1. cubic double perovskite MoCaBa2O6: HSE06@PBE calculated band gap E_g 3.87 eV
2. CO2 (Fd-3m): HSE06@PBE calculated band gap E_g 5.88 eV
3. ZrLi2TeO6 (R3): LDA+SOC calculated band gap E_g 3.15 eV [measured: band gap 4.08 eV]
4. Ga2Al2AsSb3 (P-4m2): HSE06 calculated band gap E_g 1.15 eV
5. Ge2STe (Cm): GGA-PBEsol calculated band gap E_g 0.39 eV
6. NaLi6Sc (R-3m): LAK calculated band gap E_g 0.00 eV
7. gallium aluminum phosphide (Ga3AlP4) (Pmm2), +2.25% [100]/[010] shear strain: GGA-PBE calculated band gap E_g 1.47 eV
8. PbSnSi4Ge6 (Pm), under biaxial strain of -1.5% in the (010) plane: r²SCAN calculated band gap E_g 0.26 eV
9. iridium cobalt nickel silicide (IrCoNiSi6) (I4mm), under biaxial strain of -1.5% in the (001) plane: GGA-PBE calculated band gap E_g 0.00 eV
10. rhodochrosite (MnCO3): PBE0 calculated band gap E_g 6.10 eV
11. tetragonal perovskite TaNaO3: GGA-PBE calculated band gap E_g 2.42 eV [measured: TaNaO3 (orthorhombic, Pnma): band gap 4.1 eV (direct)]
12. Cd3In2GeO8 (Cm), -3% uniaxial strain along [100], other dimensions held: GGA-PBE calculated band gap E_g 0.42 eV
13. cadmium mercury telluride (CdHg2Te3) (Imm2), under biaxial strain of +2.4% in the (001) plane: GGA-PBE calculated band gap E_g 0.00 eV
14. cadmium zinc tin oxide (CdZnSnO4) (Imma): HSE06@PBE calculated band gap E_g 1.74 eV
15. TiPbO2Se (P4/mmm), same cell size and shape as PbTiO2S: GGA-PBE calculated band gap E_g 0.00 eV
16. Hf2S3Se, sheet, +3% uniaxial strain in its plane, at right angles to a shortest lattice vector, other dimensions held: HSE06@PBE calculated band gap E_g 1.91 eV
17. TiBrCl (P4/nmm): GGA-PBEsol calculated band gap E_g 0.65 eV
18. strontium tin titanium oxide (SrSnTi2O6) (P4/mmm): r2SCAN0 calculated band gap E_g 3.56 eV
19. Ge9Sn2Si (Cm): PBE+D3(BJ) calculated band gap E_g 0.00 eV
20. lithium strontium gallium phosphide (LiSrGaP2) (I-4m2), +2% strain applied along the [110] axis: GW (G₀W₀@PBE) calculated band gap E_g 1.15 eV
21. Ga3InPAs3 (Pm): PBE0@PBE calculated band gap E_g 1.63 eV
22. InHF2 (P4/mmm): HSE06@PBE calculated band gap E_g 2.26 eV
23. Ge2Sc2Se2Te3 (Cm): GGA-PBE calculated band gap E_g 0.53 eV
24. gallium nitride (GaN), +1.5% [1-100]/[0001] shear strain: GGA-PBE calculated band gap E_g 1.59 eV [measured: unstrained GaN (2H, P63mc): band gap 3.39 eV (direct)]